First-principles data

Q: What does HSE give for LaWBO6 in P21?
A: The calculated direct band gap is 5.74 eV.

Task: estimate the HSE result for rhombohedral Al1 Cd1 Sb1 Se1 in R3m.
Answer: calculated direct band gap 1.26 eV and calculated SOC-corrected band gap 1.05 eV

Q: What does r²SCAN give for full-Heusler Ru2TiGe?
A: The calculated direct band gap is 0.39 eV.

Task: estimate the HSE result for orthorhombic Ge1 Pd1 S1 in Pca21.
Answer: calculated direct band gap 0.97 eV

Task: estimate the HSE result for rhombohedral Mg4 Se5 Zn1 in R3m.
Answer: calculated direct band gap 3.02 eV and calculated SOC-corrected band gap 2.89 eV

Task: estimate the HSE result for hexagonal O9 Se2 Sr3 in P63/mmc.
Answer: calculated direct band gap 3.95 eV

Task: estimate the HSE result for tetragonal Ga1 In1 Mg1 Te4 in I-4.
Answer: calculated direct band gap 2.15 eV, calculated SOC-corrected band gap 1.84 eV, ρ 5.00 g/cm^3 and decomposition energy (negative if stable) 0 meV atom⁻¹

Task: estimate the HSE result for TbAs3Se6 in P21/m (remark: 4f levels left out).
Answer: calculated direct band gap 0.96 eV

Q: What does HSE give for monoclinic Bi1 Ga1 In2 S6 in P21/m?
A: The calculated direct band gap is 2.76 eV.

Task: estimate the HSE result for monoclinic ruthenium tetroxide in C2/c.
Answer: calculated direct band gap 3.62 eV

Q: What does HSE give for Cd2FeI6 in P-31m?
A: The calculated direct band gap is 3.02 eV.

Task: estimate the HSE result for orthorhombic Cd4 O5 Zn1 in Cmc21.
Answer: calculated direct band gap 1.29 eV, calculated SOC-corrected band gap 1.27 eV, ρ 6.47 g/cm^3 and decomposition energy (negative if stable) 18 meV atom⁻¹
Experimentally, Cd0.8Zn0.2O (alloy, Fm-3m) has an optical gap of 2.52 eV (film, Optical gap).

Q: What does HSE give for orthorhombic In2 S2 Se2 Sr1 in Cccm?
A: The calculated direct band gap is 2.98 eV and the calculated SOC-corrected band gap is 2.89 eV.

Q: What does r2SCANh give for perovskite CaZrS3 in Pnma?
A: The calculated direct band gap is 2.09 eV, the calculated SOC-corrected band gap is 2.07 eV, the ρ is 3.40 g/cm^3 and the decomposition energy (negative if stable) is 33 meV atom⁻¹.

Task: estimate the HSE result for monoclinic Cd2 S3 Zn1 in Cc.
Answer: calculated direct band gap 2.44 eV

Task: estimate the HSE result for orthorhombic Ag1 Na2 Sb1 in Cmcm.
Answer: calculated direct band gap 1.16 eV and calculated SOC-corrected band gap 1.02 eV

Q: What does HSE give for MgCdTe2 in P-4m2?
A: The calculated direct band gap is 2.37 eV.

Task: estimate the HSE result for ferberite (FeWO4) in P2/c.
Answer: calculated direct band gap 2.06 eV

Task: estimate the HSE result for triclinic N3 Sr1 W1 in P1.
Answer: calculated direct band gap 2.25 eV

Q: What does HSE give for orthorhombic yttrium indium oxide?
A: The calculated direct band gap is 4.30 eV, the calculated SOC-corrected band gap is 4.30 eV, the ρ is 6.49 g/cm^3 and the decomposition energy (negative if stable) is 57 meV atom⁻¹.
When YInO3 (P63cm) is measured, the band gap is 3.8 eV (powder, diffuse reflectance edge).

Task: estimate the HSE result for Ga2SiS in I-42d.
Answer: calculated direct band gap 2.26 eV and calculated SOC-corrected band gap 2.10 eV

Task: estimate the HSE result for N6S5 in C2/c.
Answer: calculated direct band gap 3.24 eV

Task: estimate the HSE result for tetragonal Cu2 Li1 S4 Sb1 in I-42m.
Answer: calculated direct band gap 1.25 eV and calculated SOC-corrected band gap 1.24 eV

Q: What does r²SCAN give for orthorhombic P3 Y1 Zn3 in Cmcm (spin-restricted)?
A: The calculated direct band gap is 1.48 eV.

Q: What does HSE give for monoclinic Cu2 Ge1 S2 Te2 Zn1 in C2?
A: The calculated direct band gap is 0.93 eV and the calculated SOC-corrected band gap is 0.73 eV.

Task: estimate the HSE result for trigonal Ca1 I1 O6 Y1 in P-31c.
Answer: calculated direct band gap 4.79 eV

Q: What does HSEsol give for triclinic Hf3 O8 Sn1 in P1?
A: The calculated direct band gap is 5.38 eV, the ρ is 9.50 g/cm^3 and the decomposition energy (negative if stable) is 36 meV atom⁻¹.

Task: estimate the HSE result for triclinic Hf3 Lu4 O12 in P-1.
Answer: calculated direct band gap 6.21 eV and calculated SOC-corrected band gap 6.18 eV

Task: estimate the HSE result for triclinic Ba4 O9 Pt3 in P1.
Answer: calculated direct band gap 3.59 eV, ρ 8.40 g/cm^3 and decomposition energy (negative if stable) -19 meV atom⁻¹

Q: What does HSE give for tetragonal Cd1 F4 In2 in I4/mmm?
A: The calculated direct band gap is 3.50 eV.

Task: estimate the HSE result for ScIn3S6 in I41/amd.
Answer: calculated direct band gap 1.90 eV

Q: What does HSE give for monoclinic potassium trivanadate in P21/m?
A: The calculated direct band gap is 3.64 eV.
Experimentally, it has a smallest direct gap of 2.23 eV (powder, diffuse reflectance).